Compound & Symmetry & Case & Theory & Remark & Result & expt. \\
\hline
CoNi$_3$ & I4/mmm, No. 139 & - & GGA-PBEsol & - & orbital moment of the most magnetic element 0.078 μB; shear modulus (Hill average) 117.9 GPa; Young's modulus (Hill average) 302.8 GPa; elastic constant C11 327.6 GPa; elastic constant C12 189.1 GPa; elastic constant C13 185.1 GPa & - \\
Li$_2$HgGeS$_3$Se & Cm, No. 8 & - & r²SCAN & doubtful & hole mass (harmonic mean over directions) 1.407 m_e & - \\
LaY$_2$Co$_2$B$_2$N$_3$ & I4/mmm, No. 139 & - & OFR2 & - & density of states within about 0.2 eV of the Fermi level 0.266 states/eV per atom & - \\
NiCo$_6$Ge & P$\bar{6}$m2, No. 187 & +1.5% biaxial strain in the (0001) plane & r²SCAN & - & density of states within about 0.2 eV of the Fermi level 0.778 states/eV per atom; spin polarisation near the Fermi level -60.26 %; largest spin moment on one atom 1.834 μB; energy relative to the unstrained cell 6.084 meV/atom; mean in-plane stress, positive in tension 5.911 GPa & - \\
VRe & P21/m & +3% shear strain between [010] and [100] & TPSS & - & density of states within about 0.2 eV of the Fermi level 0.589 states/eV per atom; mean Fermi velocity 5.257 10⁵ m/s & - \\
Na2YAsO4 & P2/m & - & GGA-PBEsol & - & lowest optical phonon at the zone centre (negative if imaginary) -265.9 cm⁻¹; mean electronic relative permittivity 4.804; long-wavelength refractive index (mean over directions) 2.192 & - \\
Anh-B (Mg$_{14}$Si$_5$O$_{24}$) & - & +2% biaxial strain in the (001) plane & AM05 & - & volume 10.3 Å³/atom & unstrained Mg14Si5O24 (Pbam): volume = 9.72 Å³/atom (diffraction) \\
Y$_8$P$_4$TeSe$_3$ & Imm2, No. 44 & - & PET-OMat-S (machine-learned potential) & - & volume 24.3 Å³/atom & - \\
In$_2$AlTeSe$_2$ & Cm, No. 8 & -2% biaxial strain in the (001) plane & HSE06+D3 & - & volume 29.7 Å³/atom & - \\
La$_2$CuN$_3$ & Immm, No. 71 & - & r²SCAN & - & density of states within about 0.2 eV of the Fermi level 0.496 states/eV per atom; largest spin moment on one atom 0.151 μB & - \\
U3Ru2NiAl3 & P-62m & - & DFT-LDA & - & density of states within about 0.2 eV of the Fermi level 1.921 states/eV per atom; spin polarisation near the Fermi level 53.45 %; largest spin moment on one atom 1.245 μB & - \\
Sn3O4 & P21/c & - & r²SCAN+rVV10 & - & volume 16.1 Å³/atom & - \\
Y3Ir2AgIn3 & P-62m & at 8 GPa & revTPSS & - & volume 19.9 Å³/atom & - \\
CaCu$_4$P$_2$ & P4$_2$/mnm, No. 136 & - & GGA-PBEsol & - & formation energy -0.50 eV/atom & - \\
SrLaVO$_4$ & I4mm, No. 107 & - & GGA-PBEsol & - & Poisson's ratio (Hill average) 0.288; longitudinal speed of sound in a polycrystal 6.462 km/s; transverse speed of sound in a polycrystal 3.527 km/s; elastic Debye temperature 497.3 K & - \\
Sr$_4$Sc$_2$C & I4$_1$/amd, No. 141 & - & AM05 & doubtful: a missing or small moment may come from starting with too little spin, or none & density of states within about 0.4 eV of the Fermi level 2.032 states/eV per atom & - \\